First-principles data

Calculations on GeAsS (space group P-1, No. 2) with r2SCAN+rVV10 yield a calculated E<sub>g</sub>^dir of 1.45 eV.
With HSE06 hybrid DFT, we obtain for CuZn<sub>2</sub>GaTe<sub>4</sub> (space group I-42m, No. 121) a calculated E<sub>g</sub>^dir of 1.70 eV and a calculated E<sub>g</sub> (with SOC) of 1.44 eV.
With r2SCAN+rVV10, we obtain for La<sub>2</sub>O<sub>2</sub>(CO<sub>3</sub>) (space group Ama2, No. 40) a calculated E<sub>g</sub>^dir of 4.32 eV.
With r2SCAN meta-GGA, we obtain for MgGeAs<sub>2</sub> (space group I-42d, No. 122) a calculated E<sub>g</sub>^dir of 1.18 eV.
Calculations on half-Heusler TiPtSn with HSE06 hybrid DFT yield a calculated E<sub>g</sub>^dir of 2.21 eV, a volumetric mass density of 10.24 g/cc and a decomposition energy (negative if stable) of -257 meV atom⁻¹.
Calculations on In6MoO12 (space group R-3) with HSE06 hybrid DFT yield a calculated E<sub>g</sub>^dir of 3.82 eV and a volumetric mass density of 6.98 g/cc.
Calculations on AgVOF<sub>4</sub> (space group P2<sub>1</sub>/c, No. 14) with HSE06+D3 yield a calculated E<sub>g</sub>^dir of 3.65 eV, a volumetric mass density of 4.45 g/cc and a decomposition energy (negative if stable) of -47 meV atom⁻¹.
With HSE06 hybrid DFT, we obtain for PbZrO<sub>3</sub> (space group Amm2, No. 38) a calculated E<sub>g</sub>^dir of 3.98 eV.
With HSE06 hybrid DFT, we obtain for YbPSe3 (space group R-3) a calculated E<sub>g</sub>^dir of 1.39 eV.
With r2SCAN meta-GGA, we obtain for CuAuSiO<sub>3</sub> (space group Cm, No. 8) (NM calculation) a calculated E<sub>g</sub>^dir of 1.36 eV.
In experiments on Zn2GeO4 (R-3), the band gap is 4.68 eV. With r2SCAN meta-GGA, we obtain for phenacite-type Zn<sub>2</sub>GeO<sub>4</sub> a calculated E<sub>g</sub>^dir of 2.73 eV and a calculated E<sub>g</sub> (with SOC) of 2.73 eV.
With HSE06 hybrid DFT, we obtain for Cu4HfTe4 (space group I-42m) a calculated E<sub>g</sub>^dir of 2.29 eV and a calculated E<sub>g</sub> (with SOC) of 1.93 eV.
With B3LYP, we obtain for PbZr2O6 (space group P-31m) a calculated E<sub>g</sub>^dir of 3.31 eV, a calculated E<sub>g</sub> (with SOC) of 2.98 eV, a volumetric mass density of 6.73 g/cc and a decomposition energy (negative if stable) of 150 meV atom⁻¹.
With HSE06 hybrid DFT, we obtain for Sr<sub>3</sub>CaHf<sub>4</sub>O<sub>12</sub> (space group Pm, No. 6) a calculated E<sub>g</sub>^dir of 5.91 eV and a calculated E<sub>g</sub> (with SOC) of 5.81 eV.
Experimentally, Cu2ZnSiS4 (wurtz-stannite, Pmn21) has a smallest direct gap of 3.39 eV (single crystal, E perpendicular to c, extrapolated to 0 K, piezoreflectance). Calculations on stannite Cu<sub>2</sub>ZnSiS<sub>4</sub> with HSE06 hybrid DFT yield a calculated E<sub>g</sub>^dir of 2.55 eV.
With HSE06 hybrid DFT, we obtain for SmMoO<sub>4</sub>Cl (space group C2/m, No. 12) (remark: 4f levels left out) a calculated E<sub>g</sub>^dir of 4.29 eV.
Experiment gives BaGa2SiSe6 (alloy, R3) a band gap of 2.88 eV. With HSE06 hybrid DFT, we obtain for BaGa2SiSe6 (space group P1) a calculated E<sub>g</sub>^dir of 3.29 eV.
As measured, GeSeS (α) has a density of 4 g/cm³. Calculations on GeSeS (space group P21/c) with HSE06 hybrid DFT yield a calculated E<sub>g</sub>^dir of 3.26 eV, a volumetric mass density of 3.39 g/cc and a decomposition energy (negative if stable) of 16 meV atom⁻¹.
Calculations on Ba<sub>2</sub>Hf<sub>7</sub>O<sub>16</sub> (space group R-3, No. 148) with HSE06 hybrid DFT yield a calculated E<sub>g</sub>^dir of 5.93 eV.
With r2SCANh, we obtain for Cu<sub>2</sub>ZnSiTe<sub>3</sub>S (space group Cm, No. 8) a calculated E<sub>g</sub>^dir of 1.30 eV, a calculated E<sub>g</sub> (with SOC) of 1.07 eV, a volumetric mass density of 5.46 g/cc and a decomposition energy (negative if stable) of 36 meV atom⁻¹.
Calculations on KBaLaWO<sub>6</sub> (space group F-43m, No. 216) with HSE06 hybrid DFT yield a calculated E<sub>g</sub>^dir of 3.98 eV.
Calculations on Ho<sub>2</sub>PoS<sub>2</sub> (space group Immm, No. 71) with HSE06 hybrid DFT (remark: 4f levels left out) yield a calculated E<sub>g</sub>^dir of 2.60 eV.
Calculations on MgFeGaO<sub>4</sub> (space group P4<sub>1</sub>22, No. 91) with HSE06 hybrid DFT yield a calculated E<sub>g</sub>^dir of 3.38 eV and a calculated E<sub>g</sub> (with SOC) of 3.24 eV.
With HSE06 hybrid DFT, we obtain for titanite-type CaAlTaO<sub>5</sub> a calculated E<sub>g</sub>^dir of 5.69 eV, a volumetric mass density of 5.38 g/cc and a decomposition energy (negative if stable) of -7 meV atom⁻¹.